First-principles data

## MoTaN$_{2}$ [P6$_{3}$/mmc]
PET-OMat-S (machine-learned potential) results
volume: 10.5 Å³/atom

## WP2 [C2/m]
DFT-PBEsol results
volume: 14.4 Å³/atom
experiment: volume = 14.60 Å³/atom (diffraction)

## FeNi [R$\bar{3}$m]
DFT-PBE results
volume: 11.3 Å³/atom
experiment: FeNi (P4/mmm): volume = 11.49 Å³/atom (diffraction)

## Cu$_{2}$ThGe$_{2}$ [I4/mmm]
PET-MAD-S 1.6 (machine-learned potential) results
volume: 17.4 Å³/atom

## Au [Fm-3m]
DFT-PBEsol results
volume: 16.9 Å³/atom
experiment: volume = 16.88 Å³/atom (293 K, diffraction)

## Ni$_{3}$PtPd$_{2}$Ge$_{2}$Si [Pm]
DFT-PBE results
volume: 13.9 Å³/atom

## rock-salt LiBr [Fm-3m]
DFT-PBEsol results
volume: 19.8 Å³/atom
experiment: volume = 20.81 Å³/atom (diffraction)

## AgCo [P4/mmm]
MACE-MPA-0 (machine-learned potential) results
volume: 14.6 Å³/atom

## ordered PbTe$_{0.75}$Se$_{0.25}$ [Pm$\bar{3}$m]
GFN1-xTB (tight binding) results
volume: 29.3 Å³/atom

## BiSbTe3 [R3m]
MACE-MPA-0+D3(BJ) (machine-learned potential) results
volume: 32.7 Å³/atom

## Li$_{4}$SiCPN$_{3}$ [Amm2]
DFT-PBEsol results
volume: 16.2 Å³/atom

## TiCuRbN$_{2}$ [P$\bar{4}$m2]
DFT-PBEsol results
volume: 16.3 Å³/atom